We ran r²SCAN on LiVOF₄ [P1̄] and found that its atomic volume is 11.7 Å3/atom.

When Hg₂CdSe₃ [Imm2] is calculated with r²SCAN, the atomic volume is 29.3 Å3/atom.

We ran r²SCAN on Pd₂₃SnSb₁₂Te₁₂ [R3] and found that its atomic volume is 21.6 Å3/atom.

When Ba₂SrIn₂O₆ [I4/mmm] is calculated with r²SCAN, the atomic volume is 16.6 Å3/atom.

When CaGeO₃ [C2/c] is calculated with HSE06, the atomic volume is 14.3 Å3/atom. When CaGeO3 (Pnma) is measured, the volume is 10.32 Å³/atom (diffraction).

When CaY2O4 [Pnma] is calculated with r²SCAN, the atomic volume is 13.8 Å3/atom.

We ran r²SCAN on ZnTi₃N₂ [P6₃/mmc] and found that its atomic volume is 11.9 Å3/atom.

We ran r²SCAN+rVV10 on Sc₃CuO [R3̄c] and found that its atomic volume is 15.8 Å3/atom.

We ran rev-vdW-DF2 on tetradymite-type Sb2Te2Se [R-3m] and found that its atomic volume is 33.6 Å3/atom. Measurements on it find a volume of 30.32 Å³/atom (302 K, diffraction).

We ran r²SCAN on Ti₅Sn₄ [P6₃/mcm] and found that its atomic volume is 19.0 Å3/atom.

When CaNb₂O₆ [Pmma] is calculated with HSE06, the atomic volume is 14.7 Å3/atom. In the lab, CaNb2O6 (Pbcn) shows a volume of 12.41 Å³/atom (diffraction).

When CaAg₂Zn₃ [P6/mmm] is calculated with r²SCAN, the atomic volume is 18.4 Å3/atom.

When Ba₅In₄Bi₅ [P4nc] is calculated with r²SCAN+rVV10, the atomic volume is 36.4 Å3/atom.

We ran MS2 on B2 RhZn and found that its atomic volume is 13.1 Å3/atom.

We ran r²SCAN+rVV10 on Sc₄SbS₃ [C2/m] and found that its atomic volume is 19.3 Å3/atom.

When cryolite-type Na₃NiF₆ is calculated with r²SCAN+rVV10, the atomic volume is 11.8 Å3/atom. Measurements on it find a volume of 12.11 Å³/atom (diffraction).